First-principles data

Crystal	Symmetry	System	experiment	Functional	Remark	Result
CaBiS2I	C2/m, No. 12	-	-	vdW-DF-cx	-	mass per unit volume 5.18 g/cm^3; E_compound − E_competing phases 30 meV per atom
CsCuNpSe2S	Cmcm, No. 63	-	-	r2SCAN meta-GGA	-	theoretical Eg 0.90 eV
Ti2CuP	P2_1/m, No. 11	-	-	r2SCAN meta-GGA	-	mass per unit volume 5.55 g/cm^3; cohesive energy (E_coh) 4.92 eV/atom; N(EF) 0.771 per eV per atom
SmFeO3	R3c, No. 161	-	SmFeO3 (Pnma): formation enthalpy -1355 kJ/mol (298.15 K, solid-state electrochemical cells and DSC)	HSE06 hybrid DFT	-	enthalpy of formation -2.69 eV/atom
TiW2C3	P6_3/mmc, No. 194	-	-	r2SCAN meta-GGA	-	V/N 10.3 Å^3/atom
ScRuRhAl	F-43m	-	-	GGA-PBE	-	magnetization M 0.00 μ_B/atom
SrAl2H2	P-3m1, No. 164	-	-	the RPA on formation and cohesion (on PBE's orbitals)	-	cohesive energy in the random-phase approximation 2.91 eV/atom; RPA-calculated E_form -0.35 eV/atom
CoMnO3	R3c, No. 161	-	-	r²SCAN+U	-	current spin polarization along the optimal direction 0.0 %; maximum altermagnetic spin splitting 0.00 eV; avg. altermagnetic splitting ΔE_avg 0.000 eV; energy gain of the most stable altermagnetic configuration over the lowest non-altermagnetic one -4.7 meV per magnetic atom
Zr8H9	R32, No. 155	-	-	r2SCAN meta-GGA	the magnetic order is undecided	highest magnetic moment on any atom 0.13 μB; saturation magnetization 0.07 T; magnitude of the spin polarisation P at the Fermi energy 10 %
KCu2I3	Cmcm, No. 63	-	-	HSE06 hybrid DFT	-	theoretical Eg 3.65 eV
titanite-type CaSi2O5	C2/c, No. 15	-	-	r2SCAN meta-GGA	-	shear modulus μ 76.7 GPa; Young's modulus 202 GPa
Rb2SnI4Cl2	I4/mmm, No. 139	-	-	r2SCAN meta-GGA	-	theoretical Eg 0.90 eV
Nd2PdO4	I4/mmm, No. 139	-	-	r2SCAN meta-GGA	-	enthalpy of formation -2.77 eV/atom
CaMg4CdP4	P-3m1, No. 164	-	-	r²SCAN+rVV10	-	theoretical Eg 1.36 eV
Hf2Pd2In	P4_2/mnm, No. 136	without spin polarization	-	r2SCAN meta-GGA	-	mass per unit volume 12.05 g/cm^3; cohesive energy (E_coh) 5.35 eV/atom; N(EF) 0.509 per eV per atom
Ir2TaSi	Pnma, No. 62	-	-	r2SCAN meta-GGA	-	mass per unit volume 16.69 g/cm^3; E_compound − E_competing phases 127 meV per atom; cohesive energy (E_coh) 7.40 eV/atom; N(EF) 0.42 per eV per atom